According to SevenNet-l3i5 (machine-learned potential), Au2 K3 O2 Rb3 in P-4m2, #115 has an E_f of -0.74 eV atom⁻¹. According to GGA-PBEsol, L10 NiFe in P4/mmm (at 15 GPa) has a volume of 10.1 Å^3/atom. Measurements on NiFe (P4/mmm) at ambient pressure find a volume of 11.49 Å³/atom (diffraction).